Ca2MgBi2 (Cmc21)
functional: r²SCAN, intrinsic part, bands filled at 300 K
σ$_{SH}$ (r2SCAN, spin ∥ spin current): 2 ħ/e S/cm
r2SCAN SHC: 1 ħ/e S/cm

GdCuO$_2$ (R$\bar{3}$m, #166)
functional: harmonic phonons (r²SCAN+U, with PBEsol's Born charges)
lowest optical phonon frequency at Γ from r2SCAN+U (negative if imaginary): 112 cm-1
highest zone-centre mode frequency from r²SCAN+U, neglecting LO–TO splitting: 659 cm-1
minimum phonon frequency over cell-doubling q-points calculated with r2SCAN+U (negative values indicate imaginary modes): 26 cm-1
wavenumber of the largest imaginary mode at the r²SCAN+U level (written as negative, 0 if absent): 0 cm-1
maximum phonon frequency (r2SCAN+U): 718 cm-1
r²SCAN+U mean phonon frequency ⟨ω⟩: 283 cm-1

VMnGa5 (Cmmm), (310) surface
functional: r2SCAN
surface energy per unit area: 1.1 J/m²

VW2Mo2 (C2/m), (310) surface
functional: r2SCAN
E$_{vac}$ − E$_F$: 4.4 eV

Ti$_5$B$_6$ (Cmmm, #65)
functional: r2SCAN
r2SCAN λ⟨ω²⟩ with spin-orbit correction where applied: 578 meV²
α²F-weighted log-average phonon energy from r2SCAN, including any correction for SOC: 41.7 meV

MgRh2P (Pnma), (201) surface
functional: r2SCAN
surface energy per unit area: 1.4 J/m²

Tl3TaS4 (I-43m), (100) surface
functional: r2SCAN
surface energy per unit area: 0.2 J/m²

B2 RhZn(110) surface
functional: r2SCAN
E$_{vac}$ − E$_F$: 4.8 eV

Cs$_3$ReO$_4$(101) surface (I$\bar{4}$2m, #121)
functional: r²SCAN+rVV10
IP: 2.0 eV

MnCo$_5$Ga$_4$ (R$\bar{3}$m, #166), double counting: fixed, bands: r2scan, kelvin: 600
functional: r²SCAN+DMFT at 600 K with a fixed double counting
relative change in resistivity for a tenfold reduction in the assumed scattering rate: 36 %
paramagnetic-state electron thermal conductivity at 600 K from dynamical mean-field theory: 10.0 W/(m·K)

Th$_2$C (R$\bar{3}$m, #166)
functional: vdW-DF-cx
magnetization M: 0.0 Bohr magnetons per atom

Zn$_2$InGaO$_5$ (P6$_3$/mmc, #194)
functional: HSE06
calculated E$_g$^dir: 3.07 eV
ρ$_{calc}$: 6.20 g/cm³
ΔE vs. competing phases: 13 meV atom⁻¹
experimental value: band gap 3.16 eV (powder, diffuse reflectance)